crystal  symmetry  system  theory  V/N [A^3/atom]  measured
ordered WS1.25Se0.75  Pm  -  GFN1-xTB (tight binding)  17.6  -
Ni4InBi  P-6m2  at 8 GPa  AM05  13.4  -
ordered Sn0.5Si0.5C  P63mc  -  PET-OMat-S (machine-learned potential)  13.4  -
wurtzite indium antimonide  -  -  PBE  36.1  InSb (F-43m): volume 34.12 Å³/atom (diffraction)
fluorite-type nickel disilicide  -  [001] axis strained uniaxially by -1.2%  LAK  13.2  unstrained NiSi2 (Fm-3m): volume 13.17 Å³/atom (diffraction)
WTaSi2  Pmmm  3 GPa  r2SCAN+rVV10  14.6  -
Y3Al2  P42/mnm  -  LDA  24.2  -
Sn2ZnMgO6  R3  -  PBE+D3  11.8  -
Ni5PtFe2  Cmmm  -  PBEsol  11.3  -
cubic niobium carbide  -  -4.5% equibiaxial strain in (111)  MACE-MPA-0 (machine-learned potential)  10.9  unstrained NbC (Fm-3m): volume 11.16 Å³/atom (diffraction)
Fe3TiO6  R3  +1% equibiaxial strain in (0001)  PBE  10.5  -
Sn2Rb2Cl3I3  Pmmm  1 GPa  PBE  40.2  -
cuprite (cuprous oxide)  -  [111] axis strained uniaxially by +3%  PBE  13.3  unstrained Cu2O (Pn-3m): volume 12.97 Å³/atom (diffraction)
tetragonal CsO2  I4/mmm  -  PBE  24.5  volume 24.55 Å³/atom (diffraction)
Hf3ZrC2N2  C2/m  +2.4% biaxial strain in the (001) plane  PET-OMat-S (machine-learned potential)  12.7  -
sulfur (S)  P3221  [1-100] axis strained uniaxially by +3%  PBE+D3(BJ)  23.7  unstrained S (Fddd): volume 25.76 Å³/atom (298 K, diffraction)